DFT results

Formula & Space group & System & Theory & Theoretical electronic band gap [eV] & experiment \\
\hline
SnSi$_{5}$(010) surface & Imm2 & 17.8 Å layer with hydrogen surface passivation & GGA-PBEsol & 0.43 & - \\
CdCl$_{2}$ & R$\bar{3}$m & isolated sheet, 5L & HSE06@PBE & 4.84 & bulk CdCl2 (R-3m): band gap = 6.4 eV (single crystal, near-normal-incidence reflectance) \\
B$_{3}$N$_{2}$P(100) surface & Imm2 & 8.3 Å thick layer & rSCAN & 2.02 & - \\
ZrO$_{2}$ & - & thin film exposing the (101) face, thickness of about 15 Å, with substitution of the outermost O by Se & GGA-PBE & 1.34 & - \\